crystal, space group, case, theory, remark, result, measured
monoclinic Sr(SCN)2, C2/c, -, hybrid DFT (HSE06), -, V/N 20 Å³/atom, volume 19.12 Å³/atom (diffraction)
Te17Se12, P1, (010) surface, r²SCAN+rVV10, -, γ_surf 0.2 J/m2, -
tetragonal Ca3Ga2O6, I4/mmm, -, DD-RSH-CAM, -, theoretical electronic band gap from the dielectric-dependent range-separated hybrid DD-RSH-CAM 4.78 eV, -
orthorhombic perovskite BaUO3, -, -, DFT (r2SCAN), the magnetic order is undecided, site magnetic moment (max.) 1.65 μB; net magnetization 0.27 T, -